crystal & space group & system & method & remark & result & lab value \\
\hline
K$_{2}$WCl$_{6}$ & Fm$\bar{3}$m & - & r2SCAN meta-GGA & - & a-axis lattice constant 9.772 Å; density ρ 3.379 g/cm3; mean distance to the closest neighbouring atom 2.610 Å; min. Cl–1NN distance 2.368 Å; distance from Cl to its farthest first-shell neighbor 2.368 Å & a = 9.88 Å (K2PtCl6 type) \\
CuAsTe2 & P-4m2 & - & GGA-PBEsol & - & volume 27.8 Å3/atom & - \\
NiCu$_{2}$Al & P2/m & +1% equibiaxial strain in (001) & GGA-PBE & - & volume 12.3 Å3/atom & - \\
BaSrAsCl & P4/mmm & - & BLYP & doubtful & stiffness matrix element C44 13.65 GPa; Hill-averaged Poisson ratio 0.235; longitudinal sound velocity v$_{l}$ (polycrystalline) 3.762 km s⁻¹; v$_{t}$ (polycrystal) 2.215 km s⁻¹; Debye temperature from elastic constants 222.7 K & - \\
Zr2Ti4NbN7 & R-3m & +1.5% biaxial strain in the (0001) plane & WC & - & average DOS within approximately ±0.4 eV of the Fermi level 0.412 states/eV per atom & - \\
β1-NiZn & - & - & WC & - & calculated band-gap energy 0.00 eV & - \\
Pb2HfTiO6 & P4mm & +1.5% biaxial strain in the (001) plane & DFT-LDA & - & total energy per atom referenced to zero strain 4.860 meV atom⁻¹; mean biaxial stress (tension positive) 4.247 GPa & - \\
bcc Fe & Im-3m & started as Fmmm & GGA-PBEsol & - & largest on-site spin moment 2.120 Bohr magnetons; energy relative to bcc -0.54 meV atom⁻¹ & ordered moment 2.2 μB (for Fe, by neutron scattering) \\
pyrochlore Lu$_{2}$Ti$_{2}$O$_{7}$ & - & at 4 GPa & PET-MAD-S 1.6 (machine-learned potential) & - & volume 11.1 Å3/atom & - \\
marcasite-type CrSb$_{2}$ & - & - & DFT-LDA & - & magnetization M 0.67 Bohr magnetons per atom & CrSb2 (I4/mcm): saturation moment per atom 0.4 μB (saturation moment) \\
Ta$_{2}$Nb$_{2}$TeSe$_{7}$ & - & freestanding sheet & GGA-PBE & doubtful & E$_{vac}$ − E$_{F}$ 4.88 eV & - \\
PbSiCSn & Cm & at 0.5 GPa & GGA-PBEsol & doubtful: the cells may differ in a second way, such as a distortion that only some of them made, so their differences needn't come from the stated change & a-axis lattice constant 26.76 Å; c-axis lattice parameter 5.736 Å; density ρ 7.523 g/cm3; relative volume change -2.397 % & - \\
YPbPS & P4/mmm & -4.5% equibiaxial strain in (001) & PW91 & - & volume 22.7 Å3/atom & - \\
AgInSSe & R3m & - & PET-OMat-S (machine-learned potential) & - & lowest zone-centre optic mode frequency (negative when imaginary) 62.28 1/cm & - \\
SiGa & Pm$\bar{3}$m & - & LDA+SOC & doubtful: it includes the strain energy of another functional's geometry & formation enthalpy 0.35 eV atom⁻¹ & - \\
BN & F$\bar{4}$3m & - & r2SCAN meta-GGA & - & calculated minimum vertical band gap 9.527 eV & BN (hexagonal (h-BN), P63/mmc): smallest direct gap 6.45 eV (film, doped, 300 K, photocurrent excitation spectroscopy) \\
YBi$_{2}$ & Cmce & lattice fixed to that of LaBi$_{2}$ & GGA-PBEsol & - & calculated band-gap energy 0.00 eV & - \\
FeSi & P6/mmm & - & PET-OMat-S (machine-learned potential) & - & volume 13.0 Å3/atom & - \\
La$_{2}$Ag$_{3}$Cu$_{3}$Al$_{4}$ & Amm2 & ε_[010] = +1.6%, uniaxial & PET-OMAD-S (machine-learned potential) & - & volume 18.2 Å3/atom & - \\
C16 Zr2Ni & I4/mcm & +0.8% biaxial strain in the (001) plane & MACE-MPA-0 (machine-learned potential) & - & volume 18.8 Å3/atom & unstrained Zr2Ni (I4/mcm): volume 18.47 Å³/atom (diffraction) \\
Ga$_{4}$Al$_{3}$As$_{7}$ & Cm & - & PBE+D3 & - & calculated minimum vertical band gap 1.381 eV & - \\
GdScO$_{3}$ & Pnma & biaxially strained by +3% in the (001) plane, cell otherwise fixed & GGA-PBE & - & magnetization M 1.40 Bohr magnetons per atom & - \\
Ga$_{4}$TeSe$_{2}$S & P3m1 & ε_[11$\bar{2}$0] = +0.5%, uniaxial & PBE+D3(BJ) & - & average strain perpendicular to the loading direction -0.115 % & - \\
orthorhombic BaTiO$_{3}$ & - & ε_[010] = +3%, uniaxial & GGA-PBE & - & static dielectric constant 42.1 & unstrained BaTiO3 (orthorhombic perovskite, Amm2): static permittivity 800 (213 to 268 K, approximate, below 100 MHz) \\